Simulation summary

PET-OMAD-S (machine-learned potential) run on CsGaTe₂ (C2) finished: volume per atom = 45 Å^3/atom [expt.: CsGaTe2 (C2/c): volume 38.40 Å³/atom (diffraction)]
PET-OMAD-S+D3(BJ) (machine-learned potential) run on InAlSTe (Pm) finished: volume per atom = 23 Å^3/atom